Q: What does rev-vdW-DF2 give for AlBN₂ (#8) ((010)-plane biaxial strain: -0.5%)?
A: The a-axis length is 11.28 Å, the lattice parameter b is 2.678 Å, the length of lattice vector c is 4.885 Å, the density ρ is 3.142 g/cm^3, the mean nearest-neighbour (NN) spacing is 1.588 Å and the shortest Al–neighbor distance in the first coordination shell is 1.857 Å.

Q: What does r2SCAN+SOC give for Cs2MoF5 (P4/mmm) (+1.5% biaxial strain in the (001) plane) (remark: not the ground state)?
A: The total magnetic moment per atom is 0.37 μB per atom.

Task: estimate the r²SCAN result for Cd₂SiSeS₃ (#1) (lattice fixed to that of Hg₂SiSeS₃).
Answer: calculated band gap 2.25 eV

Q: What does LDA give for Na₂Rh (#225) (under 4 GPa)?
A: The total magnetic moment per atom is 0.00 μB per atom.

Measurements on Si (P63/mmc) find a band gap of 1.2 eV (4-layer polytype, optical transmission).
Q: What does GGA-PBEsol give for hexagonal diamond elemental silicon?
A: The calculated band gap is 0.29 eV.

Task: estimate the rev-vdW-DF2 result for KTlGeCl5Br (Imm2).
Answer: electron effective mass m* 0.37 mₑ

Q: What does r²SCAN give for Ru₂Cu₂Zn₃Cd (#69) ((001)-plane biaxial strain: +2%)?
A: The V/N is 14.0 Å3/atom.

Task: estimate the GGA-PBEsol result for LaPdSi (#109) (uniaxial [110] strain of +0.75%).
Answer: V/N 21.7 Å3/atom

Task: estimate the LDA result for PtTeS (#156).
Answer: average DOS within approximately ±0.4 eV of the Fermi level 0.306 states/eV per atom

Q: What does r²SCAN give for InAl₄P₄As (#160)?
A: The calculated band gap is 1.56 eV.

Task: estimate the SevenNet-l3i5 (machine-learned potential) result for In₃Al₂NSb₄ (#44).
Answer: formation energy -0.11 eV per atom

Q: What does GGA-PBEsol give for NaBaSF (#129)?
A: The lowest zone-centre optic mode frequency (negative when imaginary) is 70.90 1/cm, the average high-frequency dielectric constant is 3.815, the static refractive index n(0) averaged over directions is 1.953 and the birefringence (ne − no) is -0.079.